When PbGe3 [P3m1] is calculated with LAK, the volume is 29 Å³ per atom.
We ran PBE+D3(BJ) on In [R-3m] and found that its volume is 26 Å³ per atom. In the lab, In (I4/mmm) shows a volume of 25.49 Å³/atom (diffraction).
When Ge2O3H2 [R-3] is calculated with rev-vdW-DF2, the volume is 14 Å³ per atom.
We ran PBE on ordered AlP0.4As0.6 [R3m] ((0001) in-plane biaxial strain of +1%) and found that its volume is 23 Å³ per atom.
When CsCl-type CsBr [Pm-3m] is calculated with MS2, the volume is 41 Å³ per atom.
When cubic BaZrO3 [Pm-3m] (+2.4% axial strain in the [111] direction) is calculated with vdW-DF2, the volume is 16 Å³ per atom. Measurements on unstrained BaZrO3 (Pm-3m) find a volume of 14.73 Å³/atom (diffraction).
When Fe [Fm-3m] is calculated with SCAN (remark: doubtful), the volume is 12 Å³ per atom. Experiment gives Fe (Fm-3m) a volume of 11.58 Å³/atom (diffraction).
When 2H-WSe2 [P63/mmc] (-1.2% biaxial strain in the (0001) plane) is calculated with GFN1-xTB (tight binding), the volume is 18 Å³ per atom. Experiment gives unstrained WSe2 (P63/mmc) a volume of 20.26 Å³/atom (diffraction).
We ran PET-OMAD-S (machine-learned potential) on PbSc2ZrO6 [R32] (at 8 GPa) and found that its volume is 12 Å³ per atom.
When α-cristobalite-like CO2 [P41212] (+1% uniaxial strain along [001]) is calculated with PET-OMAD-S+D3(BJ) (machine-learned potential), the volume is 7 Å³ per atom. Measurements on unstrained CO2 (Pa-3) find a volume of 14.82 Å³/atom (150 K, diffraction).
We ran SevenNet-0 (machine-learned potential) on Ge4N4OS [Cm] (-1% axial strain in the [010] direction) and found that its volume is 15 Å³ per atom.
When In2S3 [R-3m] is calculated with PBE+D3(BJ), the volume is 22 Å³ per atom. In the lab, In2S3 (R-3c) shows a volume of 21.83 Å³/atom (diffraction).
When brunogeierite (GeFe2O4) ((111) in-plane biaxial strain of -0.75%) is calculated with PBEsol, the volume is 10 Å³ per atom. As measured, unstrained GeFe2O4 (Fd-3m) has a volume of 10.63 Å³/atom (diffraction).
When PbTi2HfO6 [P4/mmm] is calculated with PBEsol, the volume is 11 Å³ per atom.
We ran MACE-MPA-0 (machine-learned potential) on Zn2SSe [Cm] (-1% biaxial strain in the (100) plane) and found that its volume is 22 Å³ per atom.
We ran PBE on Ti2N2O [Cmc2_1] and found that its volume is 17 Å³ per atom.
When ordered Sn0.2Si0.8C [P3m1] ((11-20) in-plane biaxial strain of +1.5%) is calculated with MACE-MPA-0+D3(BJ) (machine-learned potential), the volume is 12 Å³ per atom.
We ran EAM (force field) on WMo [Cmmm] (-3% biaxial strain in the (001) plane) and found that its volume is 15 Å³ per atom.
We ran PBEsol on Sr2TiSnO6 [P4/mmm] and found that its volume is 13 Å³ per atom.
When ordered Sn0.5Ge0.5 [P6_3/mmc] (at 4 GPa) is calculated with PBEsol, the volume is 22 Å³ per atom.
We ran PBEsol on ordered TiGe0.5Si1.5 [P2/c] ((001) in-plane biaxial strain of +1%) and found that its volume is 14 Å³ per atom.
When tetragonal BaO2 [I4/mmm] is calculated with WC, the volume is 16 Å³ per atom. As measured, BaO2 (I4/mmm) has a volume of 16.52 Å³/atom (diffraction).
We ran PET-OMat-S+D3(BJ) (machine-learned potential) on cubic diamond (C) ((111) in-plane biaxial strain of -0.75%) and found that its volume is 6 Å³ per atom. Measurements on unstrained C (Fd-3m) find a volume of 5.67 Å³/atom (313 K, diffraction).
When ordered Si0.5Ge0.5 [P-6m2] ((0001) in-plane biaxial strain of +1.6%) is calculated with Tersoff (force field), the volume is 22 Å³ per atom.
When ZnCdGa4O8 [F-43m] (-3% biaxial strain in the (001) plane) is calculated with PBEsol, the volume is 11 Å³ per atom.
We ran PBEsol on Ba2HfTe4 [I4/mmm] and found that its volume is 37 Å³ per atom.
When alpha-GeTe [R3m] is calculated with rVV10, the volume is 29 Å³ per atom. As measured, GeTe (Fm-3m) has a volume of 27.16 Å³/atom (diffraction).
When Ca2PbSnF8 [P4mm] is calculated with optB88-vdW, the volume is 16 Å³ per atom.
When MnFeTi4O8 [F-43m] ((001) in-plane biaxial strain of +2%) is calculated with SevenNet-0 (machine-learned potential), the volume is 11 Å³ per atom.
When Sr2Ti2As2OF2 [I4/mmm] is calculated with PBEsol, the volume is 17 Å³ per atom.
We ran LDA on NaCuI2 [R-3m] and found that its volume is 26 Å³ per atom.
We ran PBE on Nb5Cr4Ni4Ge [I4/mcm] and found that its volume is 14 Å³ per atom.